Simulation summary

Q: What does r2SCAN give for beta-HgS (F-43m) (remark: without LO-TO splitting)?
A: The highest optical phonon frequency at Γ is 156 1/cm.
As measured, HgS (F-43m) has a highest zone-centre phonon of 177 cm⁻¹ (film, optical spectra).

Task: estimate the PBE result for a two-dimensional (2D) nanosheet of TiS2 (remark: doubtful: it includes the strain energy of another functional's geometry).
Answer: formation enthalpy -1.3 eV per atom